We ran r²SCAN+rVV10 on AsSeI (P3m1, no. 156) and found that its volume per atom is 29 Å^3/atom. When AsSeI (P21/c) is measured, the volume is 30.09 Å³/atom (diffraction).
We ran r²SCAN+D4 on La₂CCl₂ (R-3m, no. 166) and found that its formation energy is -1.7 eV atom⁻¹.
When ZnRh2O4 (Fd-3m) (temperature: 300) is calculated with Boltzmann equation in r²SCAN, the average lattice thermal conductivity at room temperature (r2SCAN) is 52.6 W/mK, the lattice thermal conductivity along the least conductive direction at room temperature (BTE, r2SCAN) is 52.57 W/mK, the κL anisotropy (max/min) at room temperature from the r²SCAN phonon BTE is 1.00, the average relative linewidth ⟨Γ/ω⟩ at room temperature from the r2SCAN phonon Boltzmann equation is 0.3 % and the fraction of the phonon thermal conductivity carried by interband tunneling at room temperature (r2SCAN BTE) is 1 %.
We ran PBEsol on La₂Mg (I4/mmm, no. 139) and found that its magnetization M is 0.0 μ_B/atom.
We ran r2SCAN on Cu₃Ge (Pnma, no. 62) (treated as non-magnetic) and found that its volume per atom is 13 Å^3/atom.
When BaTe₂ (I4/mcm, no. 140) is calculated with r²SCAN+rVV10, the formation energy is -1.4 eV atom⁻¹.
When Cu₃SbS₄ (P-43m, no. 215) is calculated with HSE06, the calculated Eg (direct) is 1.70 eV, the density is 3.80 g/cm3 and the signed distance to the hull of all other phases (positive above) is 224 meV/atom. Experiment gives Cu3SbS4 (famatinite, I-42m) a band gap of 0.74 eV (298 K) and a density of 4.687 g/cm³ (298 K, mineral, pycnometric).
When NaN₃ (I4/mcm, no. 140) is calculated with r2SCAN, the formation energy is -0.1 eV atom⁻¹. In the lab, NaN3 (R-3m) shows a formation enthalpy of 21.3 kJ/mol (298 K).
We ran PBEsol on ThIrP (P-6m2, no. 187) and found that its volume per atom is 19 Å^3/atom.
When In₂AlF₉ (P321, no. 150) is calculated with r2SCAN (remark: without LO-TO splitting), the top zone-centre optical mode is 687 cm^-1.
When BeSnN₂ (Pna2₁, no. 33) is calculated with HSE06, the calculated energy gap is 2.6 eV.
We ran r²SCAN, for the best-conducting or the mean polarisation on A15 Nb₃Pt (Pm-3n, no. 223) (wavelength: 633, thickness: 10) and found that its lowest plasmon energy for the most conductive or the average polarisation is 13.95 eV.
We ran r2SCAN on Sr₃Nb₆Si₄O₂₆ (Pmn2₁, no. 31) and found that its magnetization M is 0.0 μ_B/atom.
When ThSi2 (I41/amd) is calculated with r²SCAN, from the optical spectrum, the Drude plasma frequency is 5.85 eV.
When K₂AuNbO₄ (Amm2, no. 38) is calculated with r²SCAN+rVV10, the volume per atom is 16 Å^3/atom.
We ran r²SCAN+rVV10 on delafossite CuInO₂ (R-3m, no. 166) and found that its volume per atom is 14 Å^3/atom. As measured, CuInO2 (R-3m) has a volume of 13.60 Å³/atom (diffraction).
When fluorite-type CuAl2 (Fm-3m) is calculated with r²SCAN+rVV10, the formation energy is -0.2 eV atom⁻¹. Measurements on CuAl2 (I4/mcm) find a formation enthalpy of -9.75 kcal/mol (298 K).
When YScS₂ (P-6m2, no. 187) is calculated with r2SCAN, the volume per atom is 20 Å^3/atom.
We ran r²SCAN+rVV10 on Sr₂HgAs₂ (Pmmn, no. 59) and found that its formation energy is -1.1 eV atom⁻¹.
When Mg₂Pt (I4/mcm, no. 140) is calculated with PBEsol, the ω_log is 15.8 meV and the product λ⟨ω²⟩ of EPC constant and mean square phonon frequency is 87 meV².
When CuZnAl₃Sb₄ (P-42m, no. 111) is calculated with r2SCAN, the magnetization M is 0.0 μ_B/atom.
When CdZnAs₄ (F222, no. 22) is calculated with r²SCAN+rVV10, the density is 5.76 g/cm3 and the cohesive energy per atom is 2.68 eV atom⁻¹.
When rhombohedral PbZrO₃ (R3c, no. 161) is calculated with PBEsol, for one domain at 0 K, the magnitude of the longitudinal piezoelectric coefficient d33 along c is 21.3 pC/N.
We ran r²SCAN, on the structure from r²SCAN+rVV10, of the electrons alone, at long wavelengths on SbAsO₃ (C2/c, no. 15) and found that its n (r²SCAN) is 2.035 and its optical birefringence from the r2SCAN functional is 0.206.